First-principles data

| crystal | symmetry | system | theory | result | lab value |
|---|---|---|---|---|---|
| Ga3AlBAs5 | R3m | - | r2SCAN | computed lowest direct bandgap 0.279 eV | - |
| AuSb3O6 | P2/m | - | r²SCANh | computed lowest direct bandgap 1.465 eV | - |
| MgZn3Se3Te | Amm2 | - | HSEsol | computed lowest direct bandgap 2.085 eV; directionally averaged hole effective mass (harmonic mean) 0.289 m_e | - |
| corundum-type Ga2O3 | - | +2.4% biaxial strain parallel to (10-10) | HSE06 | computed lowest direct bandgap 4.392 eV; directionally averaged hole effective mass (harmonic mean) 1.156 m_e; E_strain 12.77 meV per atom; avg. in-plane stress (+ = tension) 8.800 GPa | unstrained Ga2O3 (corundum, R-3c): smallest direct gap = 5.32 eV |
| orthorhombic BaCu2Se2 | - | - | HSE06 | computed lowest direct bandgap 1.731 eV | band gap = 1.8 eV (powder, 295 K, diffuse reflectance) |
| InAl5As4P2 | P3m1 | at 4 GPa | HSE06 | computed lowest direct bandgap 2.628 eV; median optical excitation energy 5.596 eV | - |
| AsF3 | P6_3 | at 4 GPa | HSE06+D3 | computed lowest direct bandgap 7.274 eV | - |
| Sr10N4SeS3 | P1 | (010)-plane biaxial strain: -3%, cell clamped out of plane | HSE06 | computed lowest direct bandgap 1.832 eV; directionally averaged hole effective mass (harmonic mean) 1.859 m_e; E_strain 19.19 meV per atom; avg. in-plane stress (+ = tension) -4.284 GPa | - |
| C12H8AuN5O3 | C2 | -0.75% biaxial strain in the (001) plane | rVV10 | computed lowest direct bandgap 1.197 eV | - |
| MgSb4O8 | P-1 | - | HSE06 | computed lowest direct bandgap 3.003 eV; median optical excitation energy 7.021 eV | - |
| TlNO2 | P3_121 | -2.4% biaxial strain parallel to (0001) | HSE06 | computed lowest direct bandgap 3.127 eV; E_strain 2.589 meV per atom; avg. in-plane stress (+ = tension) -0.801 GPa | - |
| CuGa2AsS2 | I-4m2 | - | r2SCAN | computed lowest direct bandgap 0.395 eV | - |